Computed values

Calculations on spinel tritin tetranitride with HSE06+D3 yield a stiffness matrix element C33 of 310 GPa, a stiffness matrix element C44 of 150 GPa and a stiffness matrix element C66 of 150 GPa.
Calculations on rutile nickelous fluoride [P4_2/mnm] with OFR2 yield a cell parameter a of 4.628 Å and a c-axis length of 3.058 Å. As measured, it has a = 4.65, c = 3.083 Å (rutile).
With rev-vdW-DF2, we obtain for Al2Gd [Fd-3m] a net magnetic moment μ of 2.45 Bohr magnetons per atom. Experiment gives it a saturation moment per atom of 2.277 μB (pendulum magnetometer).
With revPBE+D3, we obtain for C54-titanium disilicide a volume per atom of 13.2 A^3/atom. In experiments on TiSi2 (Fddd), the volume is 14.14 Å³/atom (diffraction).
Calculations on lead tetraborate [Pmn2_1] with optB86b-vdW yield a cell parameter a of 10.874 Å, a b-axis length of 4.470 Å and a c-axis length of 4.263 Å. Experiment gives it a = 10.86, b = 4.463, c = 4.251 Å (293 K, diffraction, on the paper's own axes).
With BLYP, we obtain for potassium triborate [P2_1/c] a cell parameter a of 9.674 Å, a b-axis length of 6.765 Å, a c-axis length of 21.506 Å and a crystallographic angle β of 93.92 degrees.
Calculations on cubic rubidium tetrahydridoborate [F-43m] with PBE yield a computed E_g^dir of 6.14 eV.
With LAK, we obtain for beta-cadmium tellurite a cell parameter a of 7.654 Å, a b-axis length of 14.763 Å and a c-axis length of 11.204 Å. Experimentally, it has a = 7.458, b = 14.522, c = 11.046 Å (293 K, diffraction, on the paper's own axes).
With PBE, we obtain for marcasite FeTe2 [Pnnm] a volume per atom of 21.3 A^3/atom. As measured, FeTe2 (Pnnm) has a volume of 21.44 Å³/atom (diffraction).
With LAK, we obtain for Nb [Im-3m] a stiffness matrix element C33 of 226 GPa, a stiffness matrix element C44 of 14.2 GPa and a stiffness matrix element C66 of 14.2 GPa. In the lab, Nb (Im-3m) shows a C44 of 28 GPa (bcc, single crystal, ultrasonic).
With vdW-DF2, we obtain for CsCl-type caesium iodide [Pm-3m] a compression modulus of 12 GPa. When it is measured, the bulk modulus is 11.9 GPa (B2 (CsCl-type)).
With r²SCAN+D3, we obtain for zinc-blende aluminum monophosphide [F-43m] a stiffness matrix element C33 of 139 GPa, a stiffness matrix element C44 of 67.4 GPa and a stiffness matrix element C66 of 67.4 GPa.
With PBE0, we obtain for rutile zinc(II) fluoride [P4_2/mnm] an orientation-averaged shear modulus G of 38.8 GPa, a tensile modulus (isotropic) of 104 GPa, a Poisson coefficient ν in the isotropic approximation of 0.341, a stiffness matrix element C11 of 127 GPa, a stiffness matrix element C12 of 92.8 GPa and a stiffness matrix element C13 of 89.7 GPa. As measured, ZnF2 (P42/mnm) has a shear modulus of 39.4 GPa, a Poisson's ratio of 0.334 (rutile, 296 K, Hill average from single-crystal elastic constants, ultrasonic pulse), a C11 of 125.5 GPa, a C12 of 91.8 GPa and a C13 of 83 GPa.
Calculations on CdCl2-type manganous chloride with optB88-vdW (remark: in its own antiferromagnetic order) yield a net magnetic moment μ of 0.00 Bohr magnetons per atom.
With rev-vdW-DF2, we obtain for orthorhombic lithium gallium diselenide a ΔH_f of -0.90 eV per atom.
With vdW-DF-cx, we obtain for L21 SnNbNi2 a volume per atom of 14.4 A^3/atom. As measured, it has a volume of 14.58 Å³/atom (diffraction).